Simulation summary

AgCrF5 [C2/c] by r2SCAN => calculated direct band gap 0.31 eV
TiNaRb2F6 [No. 71] by r2SCAN+U => theoretical density 3.84 g cm⁻³, formation energy ΔEcp relative to the most competing phases -57 meV atom⁻¹
BaCo2O4 [C2] by HSE06 => Heyd–Scuseria–Ernzerhof (HSE06) energy gap Eg 2.94 eV
LaCsO2 [No. 194] by HSE06 => magnetization M 0.0 μ_B/atom
BaB2O4 [R3c] by HSE06 => atomic volume 14 A^3/atom; vs experiment: volume = 13.72 Å³/atom (298 K, diffraction)
NiAs-type MoN by LDA => magnetization M 0.0 μ_B/atom
Ni2LiSi [No. 225] by r2SCAN => theoretical density 6.13 g cm⁻³, formation energy ΔEcp relative to the most competing phases -47 meV atom⁻¹, cohesive energy Ec 4.37 eV per atom, total density of states (TDOS) at EF 0.54 per eV per atom
AgBiNi2O5 [Pmc21] by r2SCAN => magnetization M 0.3 μ_B/atom
CoB2O3F2 [No. 8] by r2SCAN+U => E_form -2.5 eV per atom
ReMoWC3 [No. 146] by PBE => G 279 GPa, Young's modulus E 674 GPa
Cu2NiAlO4 [P2/m] by r2SCAN+U => maximum local magnetic moment 1.46 Bohr magnetons, magnetic polarization J 0.14 T, magnitude of the spin polarization at the Fermi level 100 %, lowest energy among non-FM spin configurations, referenced to FM 49.3 meV per magnetic atom
Fe2GeSe5 [No. 5] by r2SCAN => magnetization M 0.0 μ_B/atom
TiICl2 [No. 1] by r2SCAN+U => maximum local magnetic moment 0.86 Bohr magnetons, magnetic polarization J 0.09 T, lowest energy among non-FM spin configurations, referenced to FM 1 meV per magnetic atom
IrPSe [Pca21] by r2SCAN => theoretical density 10.10 g cm⁻³, formation energy ΔEcp relative to the most competing phases -137 meV atom⁻¹, cohesive energy Ec 5.10 eV per atom; vs experiment: IrPSe (pyrite type, P213): density = 10.3 g/cm³ (298 K, ordered, X-ray density)
GdLiCl4 [No. 88] by r2SCAN => theoretical density 3.68 g cm⁻³, formation energy ΔEcp relative to the most competing phases 1 meV atom⁻¹, cohesive energy Ec 4.22 eV per atom
IrHf [No. 157] by r2SCAN => magnetization M 0.0 μ_B/atom